Calculated properties

(101)-oriented gamma-caesium lead iodide surface (#62) | G0W0 from r²SCAN, with the vacuum from r²SCAN | G0W0 ionization potential 7.16 eV | depth of the G0W0 quasiparticle conduction band edge below the vacuum level 3.10 eV [experimental value: CsPbI3 (orthorhombic perovskite, Pnma): ionisation energy = 6.25 eV (film, UPS with fitted band onset)]
potassium tetraoxorhenate(VII) (KReO4) (#88) | r²SCAN+rVV10 | average volume per atom 16.3 Å3/atom [experimental value: volume = 16.92 Å³/atom (diffraction)]
CrTiSbO6 (#102) | r²SCAN+U | bulk modulus B 224 GPa
molybdenum dinitride (MoN2) (#187), Mg interstitial | r2SCAN | relaxation volume of one Mg interstitial 11.8 Å^3 | Δμ_tot of the cell upon incorporation of a single Mg atom 0.00 μ_B
Co2AlSi2 (P-3m1) | r2SCAN | average volume per atom 12.0 Å3/atom
Na2SnSe3 (#14) | r2SCAN | depth of the in-gap state of the self-trapped hole 0.73 eV | self-trapping energy E_ST of a hole 0.14 eV
RhSbSe (P213), (100) surface | r²SCAN+rVV10 | specific surface energy 1.23 J/m2
copper indium ditelluride (CuInTe2) (#122) | r²SCANh | calculated smallest direct gap 1.02 eV | density ρ 5.96 g/cc | formation energy with respect to competing phases -52 meV atom⁻¹ [experimental value: band gap = 0.95 eV (chalcopyrite, 298 K), density = 6.1 g/cm³ (chalcopyrite)]
(11-20)-oriented hexagonal dinickel silicide surface, spin polarisation off | r2SCAN | specific surface energy 1.83 J/m2
(101)-oriented chalcopyrite zinc tin diarsenide surface (#122) | r2SCAN | specific surface energy 0.66 J/m2
(010)-oriented Li2PO2N surface (#36) | r²SCAN+rVV10 | semi-local DFT ionization potential (IP) 6.49 eV | electron affinity E_ea calculated with a semilocal XC functional -0.04 eV
(201)-oriented Hf2TiN surface (#20) | r2SCAN | specific surface energy 2.18 J/m2